Computed values

LaFeSi (100) (space group P4/nmm), 12.1 Å film | PW91 (remark: doubtful) | calculated E_gap 0.00 eV
Ba2SrCaTi4O12 (space group I4/mmm) | rigid-ion Morse (force field) (remark: doubtful: the cell and its end members may not have kept one structure) | alloy formation enthalpy from the P4/mmm parent compounds BaSrTi2O6 and BaCaTi2O6 1.696 meV atom⁻¹
ordered CdSe0.5Te0.5 (space group R3m) | DFT-PBEsol | lattice parameter along the a axis 4.451 angstrom | c 21.79 angstrom
BiSbO4 (space group Cmmm) | DFT-r2SCAN | lattice parameter along the a axis 7.138 angstrom | b lattice parameter 7.343 angstrom | c 3.267 angstrom
Ga5BP6 (space group P3m1), C atom occupying a P lattice site (CP) (site 3 of 6), 1 in 18 | DFT-r2SCAN | lattice parameter along the a axis 3.696 angstrom | c 18.52 angstrom | ⟨dNN⟩ (dopant site, 4-fold coordination) 1.998 angstrom | relative variation of the volume per atom -2.964 %
ordered In0.8Ga0.2As (space group Cm) | DFT-PBEsol | atomic volume 27.2 A^3/atom
rock-salt WC | DFT-PBEsol | calculated E_gap 0.00 eV [lab value: band gap = 0 eV (cubic, a metal, no gap)]
TiVGeSi3 (100) (space group C2), 4.2 Å film | DFT-PBE | average nearest-neighbor distance 2.515 angstrom | slab thickness between the outermost nuclei 2.752 angstrom | minimum nearest-neighbour distance 2.501 angstrom
D022-ordered CrNi3 | DFT-PBEsol (remark: not the ground state) | magnetic moment per atom 0.28 Bohr magnetons per atom
dhcp Pd (space group P63/mmc) | rSCAN | density of states within about 0.2 eV of the Fermi energy 2.017 states/eV per atom | Fermi velocity averaged over the Fermi surface 2.456 10⁵ m/s
tetragonal Pt3Al (space group P4/mbm) | LAK | density of states within about 0.4 eV of the Fermi energy 0.494 states/eV per atom
beta-NaFeO2-type MgSiN2 (010), 9.7 Å film | rev-vdW-DF2 | calculated E_gap 2.88 eV [lab value: bulk MgSiN2 (wurtzite-type superstructure, orthorhombic, Pna21): band gap = 5.6 eV (powder, X-ray absorption and emission spectroscopy)]
SrMn2As2 (space group P-3m1), Ge atom occupying an As lattice site (GeAs), 1 in 12 | DFT-PBEsol (remark: not the ground state) | substitution energy 0.98 eV
MoSeTe (space group P-3m1), atomically thin sheet, 2 layers | DFT (LDA) | calculated E_gap 0.56 eV
HfZrVN3 (space group P3m1), Ti atom occupying a Zr lattice site (Ti_Zr), 1 in 4 | vdW-DF-cx (remark: doubtful: it includes the strain energy of another functional's geometry) | substitution energy -0.12 eV
NbW2CN2 (space group Cm) | optB88-vdW | density of states within about 0.4 eV of the Fermi energy 0.275 states/eV per atom